First-principles data

* tin niobium oxide (SnNb2O7) in Cm: r2SCAN calculated E_g 2.60 eV
* bismuth ruthenium oxide (BiRuO4) in Pbcn: r2SCAN calculated E_g 0.64 eV
* Zn3Ta2O8 in C2/c: HSE06 calculated E_g 5.46 eV; vs lab value: band gap = 4.5 eV (powder, UV-Vis diffuse reflectance)
* cadmium palladium telluride (CdPd3Te4) in C2/m: r2SCAN+rVV10 calculated E_g 0.00 eV